Computed values

- InGaPSb (space group Pmm2), -2.4% biaxial strain in the (100) plane: PBE a-axis lattice constant 4.323 angstrom, lattice constant b 4.213 angstrom, unit cell dimension c 5.977 angstrom, volumetric mass density 5.145 g/cm3, average distance from each atom to its closest neighbor 2.535 angstrom, smallest first-neighbour distance of antimony 2.616 angstrom
- InGaSe2Te (space group R3m), at 3 GPa: PBE+D3(BJ) a-axis lattice constant 3.915 angstrom, unit cell dimension c 26.14 angstrom, volumetric mass density 6.749 g/cm3, average distance from each atom to its closest neighbor 2.695 angstrom, smallest first-neighbour distance of indium 2.666 angstrom, first-shell In bond distance (max.) 2.863 angstrom
- TiPdGe (space group P4/nmm): PBEsol a-axis lattice constant 3.740 angstrom, unit cell dimension c 6.661 angstrom, volumetric mass density 8.087 g/cm3, average distance from each atom to its closest neighbor 2.564 angstrom
- Sc3Co2Ga2P4 (space group P-3m1): PBE a-axis lattice constant 3.895 angstrom, unit cell dimension c 14.49 angstrom
- gamma′-Cu3Al, -1% biaxial strain parallel to (001): r²SCAN a-axis lattice constant 4.149 angstrom, lattice constant b 5.082 angstrom, unit cell dimension c 4.523 angstrom, volumetric mass density 7.577 g/cm3, average distance from each atom to its closest neighbor 2.537 angstrom, smallest first-neighbour distance of aluminum 2.541 angstrom
- GaAl2As3 (space group Imm2): PBEsol a-axis lattice constant 4.018 angstrom, lattice constant b 12.04 angstrom, unit cell dimension c 5.669 angstrom, volumetric mass density 4.220 g/cm3, average distance from each atom to its closest neighbor 2.456 angstrom
- WRu3O8 (space group Pmmm), +1% biaxial strain parallel to (001): r²SCAN a-axis lattice constant 3.100 angstrom, lattice constant b 6.507 angstrom, unit cell dimension c 6.472 angstrom, volumetric mass density 7.822 g/cm3, average distance from each atom to its closest neighbor 1.961 angstrom, smallest first-neighbour distance of ruthenium 1.956 angstrom
- YCrO4 (space group I41/a): PBE a-axis lattice constant 5.040 angstrom, unit cell dimension c 11.34 angstrom, volumetric mass density 4.724 g/cm3, average distance from each atom to its closest neighbor 1.826 angstrom, smallest first-neighbour distance of yttrium 2.350 angstrom, first-shell Y bond distance (max.) 2.417 angstrom; vs experiment: a = 5, c = 11.259 Å (synchrotron powder XRD)
- VTi2ZrN4 (space group P2/m): PBEsol a-axis lattice constant 5.210 angstrom, lattice constant b 3.029 angstrom, unit cell dimension c 5.264 angstrom, volumetric mass density 6.234 g/cm3, average distance from each atom to its closest neighbor 2.110 angstrom, conventional unit-cell parameter β 109.6 °
- FeSi-type RuSi (space group P213): PBEsol a-axis lattice constant 4.691 angstrom, volumetric mass density 8.311 g/cm3, average distance from each atom to its closest neighbor 2.382 angstrom, smallest first-neighbour distance of ruthenium 2.382 angstrom, first-shell Ru bond distance (max.) 2.874 angstrom; vs experiment: a = 4.703 Å (FeSi type), density 8.3 g/cm³ (cubic, T^4)
- PdTeSe (space group P3m1): rev-vdW-DF2 a-axis lattice constant 3.931 angstrom, unit cell dimension c 4.967 angstrom, volumetric mass density 7.818 g/cm3, average distance from each atom to its closest neighbor 2.627 angstrom
- SnGe3S2Se2 (space group Pm), +0.8% biaxial strain parallel to (001): rVV10 a-axis lattice constant 4.499 angstrom, lattice constant b 3.952 angstrom, unit cell dimension c 11.16 angstrom, volumetric mass density 4.677 g/cm3, average distance from each atom to its closest neighbor 2.537 angstrom, smallest first-neighbour distance of tin 2.696 angstrom
- ordered MoS0.5Se1.5 (space group P3m1): PBE+D3(BJ) a-axis lattice constant 3.244 angstrom, unit cell dimension c 25.11 angstrom, volumetric mass density 6.687 g/cm3, average distance from each atom to its closest neighbor 2.486 angstrom
- Ca3MnAg5 (space group R-3): PBE a-axis lattice constant 8.620 angstrom, unit cell dimension c 19.29 angstrom
- CoPt2NiAl4 (space group I4mm), +2% biaxial strain parallel to (001): PBEsol a-axis lattice constant 4.112 angstrom, unit cell dimension c 12.43 angstrom, volumetric mass density 9.729 g/cm3, average distance from each atom to its closest neighbor 2.519 angstrom, smallest first-neighbour distance of aluminum 2.493 angstrom, first-shell Al bond distance (max.) 3.131 angstrom
- Mn4N (space group P-43m): PBEsol (remark: doubtful) a-axis lattice constant 3.699 angstrom, volumetric mass density 7.670 g/cm3, average distance from each atom to its closest neighbor 1.786 angstrom; vs experiment: Mn4N (Pm-3m): density 6.76 g/cm³ (X-ray)
- Ti2MoPtSi4 (space group Pm), at 16 GPa: PBEsol a-axis lattice constant 4.560 angstrom, lattice constant b 3.909 angstrom, unit cell dimension c 6.062 angstrom, volumetric mass density 7.760 g/cm3, average distance from each atom to its closest neighbor 2.417 angstrom, smallest first-neighbour distance of silicon 2.397 angstrom
- L10 NiAu, NSP calculation: PBE a-axis lattice constant 3.062 angstrom, unit cell dimension c 3.059 angstrom, volumetric mass density 14.81 g/cm3, average distance from each atom to its closest neighbor 2.651 angstrom
- GaAl2N3 (space group Cmcm): PBE a-axis lattice constant 3.319 angstrom, lattice constant b 17.24 angstrom, unit cell dimension c 4.401 angstrom, volumetric mass density 4.370 g/cm3, average distance from each atom to its closest neighbor 1.903 angstrom
- Ag2ZnSnTe4 (space group I-42m), -1.5% uniaxial strain along [001]: PBEsol a-axis lattice constant 6.274 angstrom, unit cell dimension c 12.58 angstrom, volumetric mass density 6.107 g/cm3, average distance from each atom to its closest neighbor 2.686 angstrom, smallest first-neighbour distance of silver 2.712 angstrom, first-shell Ag bond distance (max.) 2.712 angstrom
- CsNO (space group Amm2): r²SCAN a-axis lattice constant 3.653 angstrom, lattice constant b 5.239 angstrom, unit cell dimension c 6.568 angstrom, volumetric mass density 4.304 g/cm3, average distance from each atom to its closest neighbor 1.890 angstrom
- In6TeSSe4 (space group Cm): PBE+D3(BJ) a-axis lattice constant 11.88 angstrom, lattice constant b 4.154 angstrom, unit cell dimension c 13.66 angstrom, volumetric mass density 6.128 g/cm3, average distance from each atom to its closest neighbor 2.683 angstrom, conventional unit-cell parameter β 110.6 °
- Pb2TiSnO6 (space group I4mm): PBEsol a-axis lattice constant 5.657 angstrom, unit cell dimension c 8.084 angstrom, volumetric mass density 8.690 g/cm3, average distance from each atom to its closest neighbor 2.076 angstrom, smallest first-neighbour distance of titanium 1.875 angstrom, first-shell Ti bond distance (max.) 2.051 angstrom
- B2 PdAl (space group Pm-3m), at 20 GPa: r²SCAN a-axis lattice constant 2.958 angstrom, volumetric mass density 8.562 g/cm3, average distance from each atom to its closest neighbor 2.561 angstrom, smallest first-neighbour distance of palladium 2.561 angstrom, first-shell Pd bond distance (max.) 2.561 angstrom, change in cell volume -8.930 %; vs experiment: PdAl (CsCl type (B2), high-temperature form, Pm-3m) at ambient pressure: a = 3.046 Å (X-ray diffraction); PdAl (cubic, Pm-3m) at ambient pressure: density 7.812 g/cm³ (phase stable above 1128 K, X-ray)